We ran r2SCAN+D3(BJ) on trigonal Te (No. 152) and found that its elastic constant C44 is 32.72 GPa, its Poisson's ratio (Hill average) is 0.216, its longitudinal speed of sound in a polycrystal is 2.669 km/s, its transverse speed of sound in a polycrystal is 1.606 km/s and its elastic Debye temperature is 163.3 K. In the lab, Te (P3121) shows a C44 of 31.4 GPa (trigonal, adiabatic), a Poisson's ratio of 0.33 (hexagonal), a longitudinal speed of sound of 2610 m/s, a transverse speed of sound of 1.41 km/s (polycrystal, 98% dense, ultrasonic pulse-echo) and a Debye temperature of 152 K (calorimetric, low-temperature limit).
We ran PBEsol on TiSiO4 (No. 186) (remark: without LO-TO splitting) and found that its top optical phonon is 1130 cm⁻¹.